| compound | space group | experiment | functional | atomic volume [Å³ per atom] |
|---|---|---|---|---|
| SrPd2SiAs | I4mm | - | GGA-PBEsol | 18.5 |
| Ni2In-type Mg2Si | - | Mg2Si (Fm-3m): volume 21.34 Å³/atom (diffraction) | PBEsol+D3 | 18.3 |
| ordered SrS0.5Se0.5 | P4/mmm | - | r²SCAN | 29.3 |
| MoRu | Pmmn | - | SG4 | 14.4 |
| ordered Sn0.4Si0.1Ge0.5 | Imm2 | - | r²SCAN | 27.2 |
| TiPdNiIn | F-43m | - | r²SCAN+rVV10 | 15.1 |
| Na3SeF | Pm-3m | - | HSE | 18.3 |
| TaNbAu3 | Cmcm | - | PET-OMAD-S (machine-learned potential) | 16.9 |